According to DFT-PBEsol, RbK₃H₄ (rubidium potassium hydride) (space group Pm-3m) has a mean electronic dielectric constant ε∞ of 2.878, an isotropically averaged refractive index n(λ → ∞) of 1.696 and a signed birefringence (nε − nω) of 0.000. According to LAK, SnSi3 (space group P3m1) (-2% biaxial strain in the (0001) plane) has an atomic volume of 23 Å3/atom. At the DFT (r2SCAN) level, rock-salt NaCl (space group Fm-3m) (-1.5% biaxial strain in the (001) plane) shows a calculated Eg of 6.1 eV. Experiment gives unstrained NaCl (Fm-3m) a band gap of 8.5 eV. According to DFT-PBEsol, Pd₂In₃ intermetallic (space group P-3m1) has a formation energy per atom of -0.5 eV atom⁻¹. Measurements on it find a formation enthalpy of -0.5726 eV/atom (powder, 320 K, liquid-tin solution calorimetry).